First-principles data

FeNbS4 (P-6m2, hexagonal); LDA; net magnetic moment: 0.20 μB/atom
W2N (I4_1/amd, tetragonal); PET-MAD-S 1.6 (machine-learned potential); volume: 12.1 Å³/atom
RhAl4 (I4/m, tetragonal); revPBE; computed band gap: 0.00 eV
cubic NaTaO3, +3% uniaxial strain along [001]; r2SCAN (remark: without LO-TO splitting); highest zone-center phonon frequency: 593 cm-1
ScGaO3 (P63/mmc), +2.4% biaxial strain in the (11-20) plane, other dimensions held; HSE06; computed band gap: 4.34 eV
ZrTi3N4 (Pm-3m, cubic); LDA (VWN); density of states within about 0.2 eV of the Fermi level: 0.415 states/eV per atom
TiWCu3Ni3 (Pmm2); PET-OMat-S (machine-learned potential); formation energy: 0.09 eV/atom
MoReS4 (P-6m2, hexagonal); r2SCAN (remark: doubtful: it includes the strain energy of another functional's geometry); formation energy: -0.65 eV/atom
InGaSeTe, 2D slab, +2.4% biaxial strain in its plane; LDA (remark: doubtful); electron affinity: 4.89 eV
In3N2As (Imm2), -1% biaxial strain in the (001) plane; PBEsol; longest distance from As to its first shell of neighbours: 2.611 Å; strain normal to the (001) plane: 1.367 %
CuAgCl2 (P4/mmm), on the lattice of NaAgCl2; PET-MAD-S 1.6 (machine-learned potential) (remark: without LO-TO splitting); highest zone-center phonon frequency: 168 cm-1
W3MoS8 (Imm2, orthorhombic); GFN1-xTB (tight binding); hole mass (harmonic mean over directions): 0.753 m_e
Cu4PbP10 (R3m, rhombohedral); PET-MAD-S 1.6 (machine-learned potential); volume: 18.7 Å³/atom
cubic BaTiO3 (Pm-3m, cubic), -1.5% biaxial strain in the (001) plane; PBE; computed band gap: 1.65 eV; vs expt.: unstrained BaTiO3 (Pm-3m): band gap = 3.41 eV (thermal gap from high-temperature equilibrium conductivity (above 600 C), conductivity minimum vs PO2)
BaSrTi2O6 (I4mm), +1% uniaxial strain along [100]; PBE (remark: doubtful); hole mass (harmonic mean over directions): 1.167 m_e
cubic SrTiO3 (Pm-3m), at 6 GPa; PW91; mean electron effective mass: 0.53 m_e; vs expt.: SrTiO3 (Pm-3m): electron mass = 1.5 mₑ (a cyclotron mass, at a low temperature, by quantum oscillations, on electron-doped single crystals)
SnPt2S6 (P-31m), +1% biaxial strain in the (0001) plane; PBE+D3(BJ); mean electron effective mass: 0.70 m_e
Ge2Sc2Te5 (P-3m1, trigonal), +1.5% uniaxial strain along [0001]; LDA; volume: 26.8 Å³/atom
Li2TaNbO6 (C2, monoclinic), +3% uniaxial strain along [001]; PBEsol; volume: 12.3 Å³/atom
MnTiO3-II, at 2 GPa; r2SCAN (remark: doubtful); hole mass (harmonic mean over directions): 4.649 m_e
HfZrTi2N4 (Pmmm); MACE-MPA-0 (machine-learned potential); bulk modulus: 261 GPa
BaSrOSe (P4/mmm, tetragonal); MS2; volume: 27.2 Å³/atom
Si (C2/m, monoclinic); r2SCAN; volume: 21.0 Å³/atom; vs expt.: Si (Fd-3m): volume = 20.02 Å³/atom (298 K, diffraction)
Cd3CuO4 (C2/m, monoclinic); PBE+D3(BJ); net magnetic moment: 0.13 μB/atom